Simulation summary

Task: estimate the SCAN result for CdK<sub>2</sub>Cl<sub>2</sub>Br<sub>2</sub> in I4/mmm.
Answer: electron effective mass m* 0.47 mₑ

Task: estimate the rev-vdW-DF2 result for Pt4S5Te3 in Pm.
Answer: D(E) averaged from about 0.4 eV below to about 0.4 eV above E<sub>F</sub> 0.313 states/eV per atom

Q: What does MACE-MPA-0 (machine-learned potential) give for PdPtSi in P4/nmm?
A: The volume per atom is 15.6 A^3/atom.

Q: What does PET-OMAD-S (machine-learned potential) give for ZnPd<sub>3</sub>Y<sub>2</sub>Si<sub>4</sub> in P-4m2 (remark: without LO-TO splitting)?
A: The top zone-centre optical mode is 376 1/cm.

In the lab, Al3Zn3Hf2 (alloy, Pm-3m) shows a formation enthalpy of -360.8 kJ/mol (300 K, direct drop calorimetry).
Q: What does SCAN give for Al<sub>3</sub>Zn<sub>3</sub>Hf<sub>2</sub> in Pmmm (remark: doubtful: it includes the strain energy of another functional's geometry)?
A: The E<sub>f</sub> is -0.41 eV/atom.

Q: What does TM give for KBe4As2P in C2/m?
A: The volume per atom is 16.2 A^3/atom.

Q: What does r2SCAN meta-GGA give for IrMn<sub>2</sub>O<sub>4</sub> in P2/m?
A: The elastic Debye temperature θ<sub>D</sub> is 394.7 K.

Q: What does SCAN give for CuSi in P6<sub>3</sub>/mmc?
A: The calculated bandgap is 0.00 eV.

Task: estimate the GGA-PBEsol result for RePbF<sub>6</sub> in R-3.
Answer: electron effective mass m* 2.10 mₑ

As measured, CClN (Pmmn) has a volume of 21.63 Å³/atom (diffraction).
Q: What does SevenNet-l3i5+D3(BJ) (machine-learned potential) give for CClN in Pmmn (remark: doubtful: it relaxed to a cell whose proportions differ from the given one's by over 8%)?
A: The volume per atom is 18.9 A^3/atom.

Q: What does GGA-PBEsol give for AlInPSb in P2<sub>1</sub>/m?
A: The bulk elastic modulus is 41 GPa.

Task: estimate the GGA-PBEsol result for Y3LuSc2O9 in P3m1.
Answer: hole conductivity effective mass (directional harmonic mean) 1.136 mₑ

Task: estimate the r2SCAN meta-GGA result for Cu<sub>6</sub>MnTa in P4/mmm.
Answer: frequency of the lowest Γ-point optical mode (negative values denote imaginary frequencies) -65.67 1/cm

Task: estimate the r²SCAN+D3(BJ) result for K<sub>2</sub>CaSe<sub>2</sub> in P-3m1 (remark: doubtful: it includes the strain energy of another functional's geometry).
Answer: E<sub>f</sub> -1.58 eV/atom

Q: What does GGA-PBEsol give for NiPd<sub>2</sub>Ta in I4/mmm?
A: The volume per atom is 14.0 A^3/atom.

Q: What does HSE06+D3(BJ) give for C<sub>5</sub>H<sub>11</sub>NO<sub>2</sub> in P2<sub>1</sub>/c (at 2 GPa)?
A: The calculated E<sub>g</sub>^dir is 7.545 eV.

Task: estimate the GGA-PBEsol result for Cd2GeO4 in I4/mmm.
Answer: median optical transition energy 7.267 eV

Task: estimate the SevenNet-0 (machine-learned potential) result for Ni<sub>6</sub>Se in R-3m.
Answer: E<sub>f</sub> 0.07 eV/atom

Task: estimate the optB88-vdW result for Ag<sub>3</sub>Ir<sub>4</sub>W in I4/mmm.
Answer: D(E) averaged from about 0.2 eV below to about 0.2 eV above E<sub>F</sub> 0.975 states/eV per atom

When unstrained Co0.75Mn0.25 (alloy, Fm-3m) is measured, the saturation moment per atom is 0.5 μB (magnetisation).
Q: What does HSE06 hybrid DFT give for MnCo3 in P63/mmc (on the lattice of WCo3)?
A: The net spin moment is 2.48 μB/atom.

Q: What does GGA-PBEsol give for Ru<sub>2</sub>Cr<sub>2</sub>Ti<sub>2</sub>ZrHf in P-4m2 (remark: without LO-TO splitting)?
A: The top zone-centre optical mode is 245 1/cm.

Task: estimate the HSE06 hybrid DFT result for LiLuS2 in R-3m (-3% biaxial strain in the (0001) plane).
Answer: electron effective mass m* 0.40 mₑ

Task: estimate the TPSS result for YLiO2 in P63/mmc.
Answer: hole conductivity effective mass (directional harmonic mean) 1.367 mₑ

Task: estimate the DD-r²SCANH result for Mg<sub>2</sub>As<sub>2</sub>O<sub>7</sub> (magnesium pyroarsenate) in C2/m (in the unit cell of Mg<sub>2</sub>Ta<sub>2</sub>O<sub>7</sub>).
Answer: calculated E<sub>g</sub>^dir 6.043 eV and median optical transition energy 13.38 eV